DFT results

Compound, Space group, Functional, Remark, Result, measured
BiSbTeSe2, R3m, HSE06 hybrid DFT, -, calculated minimum direct band gap 0.73 eV, "BiSbTeSe2 (alloy, R-3m): band gap = 0.16 eV (300 K, onset of infrared transmittance)"
CdGeP2 chalcopyrite, -, HSE06 hybrid DFT, -, calculated minimum direct band gap 1.67 eV; calculated SOC-corrected band gap 1.67 eV, "band gap = 1.72 eV (chalcopyrite), band gap = 1.8 eV (0 K)"
ordered CdTe0.25S0.75, #160, HSE06 hybrid DFT, -, calculated minimum direct band gap 0.66 eV, -
ScAlCO, #166, HSE06 hybrid DFT, -, calculated minimum direct band gap 2.44 eV; ρ_calc 3.59 g cm⁻³; signed distance to the hull of all other phases (positive above) 12 meV per atom, -
Ho2O2S, #164, HSE06 hybrid DFT, 4f levels left out, calculated minimum direct band gap 4.33 eV; calculated SOC-corrected band gap 4.05 eV, -
YSI, #59, HSE06 hybrid DFT, -, calculated minimum direct band gap 3.50 eV, -
Cu2BeGeS4, #82, HSE06 hybrid DFT, -, calculated minimum direct band gap 2.45 eV; ρ_calc 4.03 g cm⁻³; signed distance to the hull of all other phases (positive above) -13 meV per atom, -
Sn4GeTe4Se, #160, r2SCANh, -, calculated minimum direct band gap 0.74 eV; ρ_calc 6.09 g cm⁻³; signed distance to the hull of all other phases (positive above) 36 meV per atom, -
Ba3Ti2O7, Fmm2, HSE06 hybrid DFT, -, calculated minimum direct band gap 4.03 eV, -
Mg2Si5N8, #9, HSE06 hybrid DFT, -, calculated minimum direct band gap 4.78 eV, -
SrGa4O7, #15, HSE06 hybrid DFT, -, calculated minimum direct band gap 4.41 eV, -
PbGa2Te4, #66, HSE06 hybrid DFT, -, calculated minimum direct band gap 1.43 eV, -
BaV3O8, #11, HSE06 hybrid DFT, -, calculated minimum direct band gap 3.00 eV, -
CaTi(BO3)2, #148, HSEsol, -, calculated minimum direct band gap 5.04 eV; ρ_calc 3.35 g cm⁻³; signed distance to the hull of all other phases (positive above) 27 meV per atom, -
KSr2BiO5, #71, HSE06 hybrid DFT, -, calculated minimum direct band gap 2.88 eV, -
pyrite-type MgTe2, #205, HSE06 hybrid DFT, -, calculated minimum direct band gap 1.89 eV; calculated SOC-corrected band gap 1.78 eV, -